| Formula | Symmetry | Case | expt. | Functional | Remark | Result |
|---|---|---|---|---|---|---|
| BaSrTi₂O₆ (BST50) | Pm | uniaxial strain ∥ [100]: -1.5% | - | revTPSS | - | orientationally averaged effective hole mass (harmonic average) 1.232 m_0 |
| AuGaF4 | Cmmm | on the lattice of AuScF4 | - | PBE+D3(BJ) | - | calculated smallest direct gap 0.388 eV |
| 2H-copper gallium oxide | P6₃/mmc | -1.5% isotropic strain within the (0001) plane | unstrained CuGaO2 (rhombohedral delafossite, R-3m): highest zone-centre phonon = 729 cm⁻¹ (Raman spectroscopy) | PBE | without LO-TO splitting | highest optical phonon frequency at Γ 723 cm^-1 |
| TaZr₃N₄ | R3̄m | - | - | PET-OMat-S (machine-learned potential) | - | formation energy -1.6 eV per atom |
| SrGa₂Se₄ (strontium selenogallate) | Cccm | +1.2% isotropic strain within the (010) plane | - | LDA | - | orientationally averaged effective hole mass (harmonic average) 0.661 m_0 |
| Ca₂HfVO₆ | P4/mmm | lattice fixed to that of Ca₂TiVO₆ | - | HSE06 | doubtful | net magnetic moment μ 0.1 Bohr magnetons per atom |
| HfSTe | P6₃mc | - | - | PBE | doubtful | near-Fermi-level density of states (DOS, window half-width ≈ 0.2 eV) 0.226 states/eV per atom |
| TiSiC₂ | P4̄m2 | - | - | PET-OMat-S (machine-learned potential) | - | Voigt–Reuss–Hill shear modulus 49.77 GPa; Young's modulus (Voigt–Reuss–Hill average) 136.2 GPa; c11 327.6 GPa; c12 49.97 GPa; c13 128.6 GPa; c33 286.3 GPa |
| TaMoS₄ | P6̄m2 | -1% isotropic strain within the (0001) plane | - | PBE+D3(BJ) | - | lattice constant a 3.194 angstrom; lattice parameter c 12.03 angstrom; mass per unit volume 6.329 g/cc; mean NN distance 2.426 angstrom; shortest Ta–neighbor distance in the first coordination shell 2.444 angstrom; maximum first-shell bond length around tantalum 2.444 angstrom |
| Fe₆PtCo | P4/mmm | +3% isotropic strain within the (110) plane | - | PBE | - | near-Fermi-level density of states (DOS, window half-width ≈ 0.2 eV) 0.590 states/eV per atom; spin polarisation near the Fermi level -46.25 %; largest single-site spin moment (m_max) 2.837 μB |
| SrCaO₂ | R3̄m | at p = 4 GPa | - | CHGNet 0.3.0 (machine-learned potential) | without LO-TO splitting | highest optical phonon frequency at Γ 419 cm^-1 |
| LaPdCdCu | F4̄3m | - | - | SevenNet-l3i5 (machine-learned potential) | - | formation energy -0.4 eV per atom |
| YScInN₃ | C2/m | - | - | PBEsol | doubtful: it includes the strain energy of another functional's geometry | formation energy -1.2 eV per atom |
| AgCrSe2 | R3m | -0.5% biaxial strain in the (0001) plane | unstrained AgCrSe2 (R3m): volume = 20.66 Å³/atom (4 K, diffraction) | CHGNet 0.3.0 (machine-learned potential) | - | average volume per atom 21 Å³/atom |
| SrCaCd₄Sb₄ | P3̄m1 | +1% isotropic strain within the (0001) plane | - | PBEsol | - | lattice constant a 4.720 angstrom; lattice parameter c 15.11 angstrom; mass per unit volume 6.063 g/cc; mean NN distance 2.962 angstrom; shortest Ca–neighbor distance in the first coordination shell 3.234 angstrom; maximum first-shell bond length around calcium 3.234 angstrom |
| HfZr₂O₆ | C2 | uniaxial strain ∥ [100]: -1.2% | - | PBE | - | strain energy Es 0.426 meV atom⁻¹; uniaxial stress (tension positive) -0.453 GPa |
| delta-titanium dihydride | Fm3̄m | - | volume = 7.25 Å³/atom (diffraction) | PBE | - | average volume per atom 7 Å³/atom |
| InB₅N₆ | P6̄2m | - | - | revTPSS | - | CBM effective mass 1.00 m_0 |
| Sr₂Mn₃F₁₀ | C2/m | - | - | r²SCAN | - | net magnetic moment μ 0.0 Bohr magnetons per atom |
| Ir₃Ga | Pm3̄m | - | - | AM05 | - | c44 153.3 GPa; isotropic Poisson ratio (VRH) 0.354; longitudinal sound speed in the polycrystalline material 4.815 km s⁻¹; shear sound speed (polycrystalline) 2.286 km s⁻¹; elastic Debye temperature θD 317.5 K |
| MgSn₅O₆ | P4mm | lattice fixed to that of CdSn₅O₆ | - | HSE03 | - | calculated band gap 1.1 eV |
| Hf₃ZrO₈ | Pmm2 | uniaxial strain ∥ [010]: +1% | - | PBE | - | strain energy Es 0.707 meV atom⁻¹; uniaxial stress (tension positive) 2.099 GPa |
| Ba₂ZrPbO₆ | Fm3̄m | - | - | PBEsol | - | formation energy -2.6 eV per atom |
| Si (silicon) | - | - | bulk modulus = 99 GPa (experimental reference value) | vdW-DF2 | - | bulk modulus B 74 GPa |